First-principles data

| Compound | Space group | Case | Functional | Result | experiment |
|---|---|---|---|---|---|
| K2NiF4-type dicalcium silicate | - | biaxially strained by +2% in the (100) plane | HSE06 | theoretical Eg^dir 6.874 eV; strain energy per atom 8.316 meV/atom; average in-plane normal stress (+ tensile, − compressive) 6.080 GPa | - |
| dolomite-type BaB2TiO6 | R-3 | - | mBJ | theoretical Eg^dir 3.564 eV | - |
| InGaPAs | P3m1 | - | HSE06 | theoretical Eg^dir 0.820 eV | - |
| Al6P5As | P3m1 | under 1 GPa pressure | HSE06 | theoretical Eg^dir 3.018 eV | - |
| InGa3Te3S | P3m1 | biaxially strained by -2% in the (0001) plane | HSE06+D3 | theoretical Eg^dir 1.701 eV; strain energy per atom 7.551 meV/atom; average in-plane normal stress (+ tensile, − compressive) -2.162 GPa | - |
| indium gallium phosphide InGa3P4 | R3m | with the lattice vectors of InGa3As4 | HSE06 | theoretical Eg^dir 1.184 eV | - |
| Cd2Pb3S3Se2 | Imm2 | - | HSEsol | theoretical Eg^dir 1.438 eV; hole conductivity effective mass (directional harmonic mean) 1.581 m0 | - |
| delta-GaSe | P63mc | - | GLLB-SC | theoretical Eg^dir 1.763 eV | GaSe (P63mc): band gap 2.3 eV (film, 3 layers, 77 K, scanning tunnelling spectroscopy) |